{"compound": "hexagonal MoSSe", "space_group": "P6_3mc, #186", "system": "+0.8% [1-100] uniaxial strain", "method": "LDA", "remark": "without LO-TO splitting", "maximum zone-center phonon frequency (no LO-TO splitting) [cm^-1]": 446, "observed": "MoSSe (Janus 2H-type monolayer, P3m1): highest zone-centre phonon 444 cm⁻¹ (monolayer, 10 K, Raman)"}